Simulation summary

r²SCAN gives KLa₂NbO₆ (space group P3̄1m) (no spin) a volume per atom of 21 A^3/atom. PBE predicts that SnIrSe (space group P21/c) has a volume per atom of 21 A^3/atom. PBE gives AgBaF4 (space group I4/mcm) a volume per atom of 18 A^3/atom. As measured, LaPO4 (P21/c) has a volume of 12.79 Å³/atom (diffraction). r²SCAN predicts that LaPO₄ (space group Cmcm) has a volume per atom of 14 A^3/atom. r²SCAN gives PrZnH (space group P4/mmm) a volume per atom of 17 A^3/atom. In experiments on RbTaO3 (C2/m), the volume is 16.53 Å³/atom (diffraction). PBEsol predicts that RbTaO₃ (space group Amm2) has a volume per atom of 13 A^3/atom. PBE predicts that Fe₄O₄(P₂O₇) (space group C2) has a volume per atom of 17 A^3/atom. HSE06 gives Mg₂C₃ (space group Pnnm) a volume per atom of 13 A^3/atom. In the lab, Rb3YF6 (I4/mmm) shows a volume of 20.16 Å³/atom (diffraction). PBEsol gives Rb₃YF₆ (space group P2₁/c) a volume per atom of 21 A^3/atom. Experiment gives AlPO4 (P3121) a volume of 12.86 Å³/atom (diffraction). r²SCAN gives AlPO₄ (space group I23) a volume per atom of 24 A^3/atom. r²SCAN predicts that Ba5AgSb3 (space group P63/mcm) has a volume per atom of 40 A^3/atom. r²SCAN predicts that FrTlSn₂Po₆ (space group P1) has a volume per atom of 44 A^3/atom. PBE gives Nd3B2N4 (space group Immm) a volume per atom of 14 A^3/atom. HSEsol predicts that Sillén-type BaBiO₂Br (space group Cmcm) has a volume per atom of 22 A^3/atom. PBE gives SbBO₃ (space group R3) a volume per atom of 34 A^3/atom. In experiments on LaVO3 (Pnma), the volume is 12.08 Å³/atom (diffraction). r²SCAN+U gives LaVO3 (space group Pnma) a volume per atom of 12 A^3/atom.